Simulation summary

1. Li6PAs (space group No. 187), +4.5% (10-10) biaxial strain: optB86b-vdW theoretical energy gap 0.6 eV
2. GaAlSeS (space group P3m1): r²SCAN+D3(BJ) m_e* 0.54 m_0
3. TaNbO5 (space group No. 107): DFT (PBE) heat of formation -2.7 eV/atom
4. Sb2GaP3 (space group No. 156), at the lattice parameters of In2GaP3: DFT (PBE) avg. NN distance r_NN 2.449 Å, mean distance between the antimony site and the 4 closest atoms 2.609 Å
5. diamond-cubic Ge (space group Fd-3m): DFT (PBEsol) isotropic shear modulus μ (Hill approximation) 47.46 GPa, isotropic Young's modulus in the Voigt–Reuss–Hill (VRH) scheme 115.6 GPa, energy with respect to the hexagonal diamond structure -17.17 meV atom⁻¹, Poisson's ratio (Hill) 0.218, hardness (Vickers, empirical estimate) 7.166 GPa, longitudinal sound velocity v_l (polycrystalline) 5.011 km s⁻¹; vs measured: shear modulus 54.5 GPa (isotropic aggregate from single-crystal elastic data), Young's modulus 128 GPa, Poisson's ratio 0.28, Vickers hardness 780 kgf/mm² (diamond), longitudinal speed of sound 5.18 km/s (293 K)
6. CoPd (space group No. 187), uniaxial [11-20] strain of -1.2%: DFT-LDA magnetization M 1.1 μB per atom; vs measured: unstrained CoPd (Fm-3m): saturation moment per atom 1.16 μB (extrapolated to 0 K and infinite field, magnetic induction)
7. InGa5P6 (space group No. 8), +3% (001) biaxial strain: GW (G₀W₀@PBE) theoretical direct band gap 1.376 eV
8. Cr2O3 (space group No. 167): r2SCAN meta-GGA (remark: doubtful) directional harmonic mean hole mass ⟨1/m_h*⟩⁻¹ 3.010 m_0
9. WMo3S5Se3 (space group Cm), -0.75% biaxial strain in the (100) plane: PET-MAD-S 1.6+D3(BJ) (machine-learned potential) ΔE vs. the undeformed cell 1.723 meV atom⁻¹, average in-plane stress (σ_xx + σ_yy)/2 (tensile > 0) -2.001 GPa
10. TiWO5 (space group No. 9), +1.6% (100) biaxial strain: DFT (PBE) m_e* 1.39 m_0
11. In2Ga2As3Sb (space group No. 6): mBJ m_e* 0.05 m_0
12. Hg2Cd3S2Se3 (space group No. 160): Stillinger-Weber (force field) (remark: without LO-TO splitting) highest Γ-point phonon frequency 361 cm-1
13. anti-Ruddlesden–Popper Ca4As2O, uniaxial [001] strain of +2%: PBE+D3 m_e* 0.26 m_0
14. CdZnPt2F12 (space group No. 2), -3% (001) biaxial strain: PBE+rVV10L (remark: doubtful) directional harmonic mean hole mass ⟨1/m_h*⟩⁻¹ 3.314 m_0
15. h-MgO (space group P63/mmc): SevenNet-l3i5 (machine-learned potential) relative energy vs. the R-3m polymorph -13.41 meV atom⁻¹
16. MgZn2O3 (space group No. 36), +3% (001) biaxial strain: PBE+D3(BJ) directional harmonic mean hole mass ⟨1/m_h*⟩⁻¹ 0.798 m_0
17. W2O3Te3 (space group No. 35), at 4 GPa: r2SCAN meta-GGA (remark: doubtful) density of states N(E) averaged over approximately E_F ± 0.2 eV 0.077 states/eV per atom
18. InAl3O6 (space group Cm): DFT (PBEsol) directional harmonic mean hole mass ⟨1/m_h*⟩⁻¹ 5.715 m_0
19. Ti4CoNi3Si4 (space group Pm): MACE-MPA-0 (machine-learned potential) lowest optical phonon frequency at Γ (imaginary shown as negative) 118.0 cm-1
20. α-quartz SiO2 (space group P3221), +2% biaxial strain in the (0001) plane, other dimensions held: PET-OMAD-S+D3(BJ) (machine-learned potential) (remark: without LO-TO splitting) highest Γ-point phonon frequency 1123 cm-1; vs measured: unstrained SiO2 (P3221): highest zone-centre phonon 1157 cm⁻¹ (1.5 K, infrared reflectivity fit)
21. HfZrN2 (space group No. 187): PET-OMat-S (machine-learned potential) V/N 12 Å³ per atom
22. Pd4In5Ga3 (space group No. 215): MACE-MPA-0 (machine-learned potential) lowest optical phonon frequency at Γ (imaginary shown as negative) 53.61 cm-1
23. cubic BaTiO3 (space group No. 221): GW (G₀W₀@LDA) theoretical energy gap 3.1 eV; vs measured: band gap 3.41 eV (thermal gap from high-temperature equilibrium conductivity (above 600 C), conductivity minimum vs PO2)
24. Mn2BO4 (space group No. 14): PBE+U magnetization M 1.3 μB per atom